Q: What does r2SCAN+rVV10, with independent particles give for tetragonal Nb₅GeSb₂ [I4/mcm]?
A: The film's extinction coefficient k at 193 nm is 2.39, the film's refractive index n at 193 nm is 2.35 and the thickness for an optical density of 3 at 193 nm is 43 nm.

Q: What does r2SCANh give for orthorhombic NaReO₄ [Cmcm]?
A: The volume is 16.2 Å³/atom.

Q: What does r²SCAN give for tetragonal Lu₅CN₄ [I4/mmm]?
A: The shear modulus is 133 GPa and the Young's modulus is 318 GPa.

Task: estimate the r2SCANh result for Cs2Au2CdP2 [C2/m].
Answer: formation energy -0.52 eV/atom

Task: estimate the Boltzmann equation in PET-MAD, on a structure that the potential relaxed and DFT didn't result for tetragonal CuInGe₂N₄ [I-4] (temperature: 300, grain: 20) (remark: without scattering by electrons; metallic, and in good metals electrons carry most of the heat; the lattice part leaves out scattering by electrons, so may be too high).
Answer: lattice thermal conductivity along b at 300 K by the Boltzmann equation in a learned potential 10.86 W/(m K), lattice thermal conductivity along c at 300 K by the Boltzmann equation in a learned potential 12.98 W/(m K) and mean lattice thermal conductivity in grains of 20 nm at 300 K by the Boltzmann equation in a learned potential 2.79 W/(m K)

Q: What does r2SCAN+rVV10 give for Cu2TiSe3 [C222]?
A: The net magnetic moment is 0.00 μB/atom.

Q: What does HSE give for Li2Ba3Zr(PO4)4 [P-3]?
A: The calculated band gap is 5.48 eV.

Task: estimate the G0W0 from r2SCAN result for Mo2S [P4/nmm].
Answer: lifetime of electrons at 2 eV by G0W0 5.4 fs, inelastic mean free path of electrons at 2 eV by G0W0 1.5 nm, inelastic mean free path of electrons at 5 eV by G0W0 0.9 nm, lifetime of holes at 2 eV by G0W0 7.5 fs and inelastic mean free path of holes at 2 eV by G0W0 3.0 nm

Q: What does r²SCAN give for B2 NiAl [Pm-3m]?
A: The shear modulus is 84 GPa and the Young's modulus is 218 GPa.
In experiments on it, the shear modulus is 71.5 GPa (polycrystal, 295 K) and the Young's modulus is 188 GPa.

Task: estimate the r2SCANh result for triclinic ordered Ba₀.₂₅Sr₀.₇₅WON₂ [P1].
Answer: calculated band gap 1.90 eV

Task: estimate the r²SCAN result for cubic Li₂CaSi [Fm-3m].
Answer: formation energy -0.37 eV/atom

Task: estimate the r2SCANh result for orthorhombic Zn₂AlO₂N [Cmc2₁] (remark: without LO-TO splitting).
Answer: highest zone-center phonon frequency 789 cm-1

Task: estimate the HSE result for orthorhombic CsBaVO₄ [P2₁2₁2₁].
Answer: calculated least direct gap 5.64 eV and calculated band gap with spin-orbit coupling 5.64 eV

Task: estimate the r²SCAN result for SnGe3B12 [Ima2].
Answer: formation energy 0.03 eV/atom

Task: estimate the r²SCAN result for rhombohedral Y₃Zn₂Al₂Ge₄As [R3m].
Answer: density 5.22 g/cm³, energy above competing phases 87 meV/atom, cohesive energy 4.06 eV/atom and states at Fermi level 0.36 per eV per atom

Task: estimate the GGA-PBEsol result for hexagonal LiIr [P-6m2].
Answer: volume 13.1 Å³/atom
In the lab, it shows a volume of 13.36 Å³/atom (diffraction).

Q: What does r2SCAN+rVV10 give for rhombohedral NaScS₂ [R-3m]?
A: The density is 2.76 g/cm³, the energy above competing phases is -174 meV/atom and the cohesive energy is 4.91 eV/atom.

Q: What does B3LYP give for LiAl(CN2)2 [P42/nnm]?
A: The calculated least direct gap is 5.98 eV and the density is 1.82 g/cm³.

Q: What does r²SCAN give for TiMo2C3 [P-3m1]?
A: The formation energy is -0.29 eV/atom.

Task: estimate the r²SCAN result for triclinic Bi₇TaO₁₆ [P-1] (temperature: 300).
Answer: lattice thermal conductivity along c at 300 K by the Boltzmann equation in r2SCAN 3.77 W/(m K)

Task: estimate the r2SCANh result for tetragonal Tl₂BaO₄ [I4/m].
Answer: calculated least direct gap 1.80 eV, density 6.84 g/cm³ and energy above competing phases 148 meV/atom

Q: What does r²SCAN give for cubic CaNi₈F₂₄ [Pm-3]?
A: The shear modulus is 44 GPa and the Young's modulus is 107 GPa.

Task: estimate the DD-r2SCANH result for BeCP2 [I-42d].
Answer: excess of the least direct gap over the band gap by DD-r2SCANH 0.24 eV

Q: What does r²SCAN give for cubic Sc₃HgN [Pm-3m]?
A: The density is 6.70 g/cm³, the cohesive energy is 4.71 eV/atom and the states at Fermi level is 0.162 per eV per atom.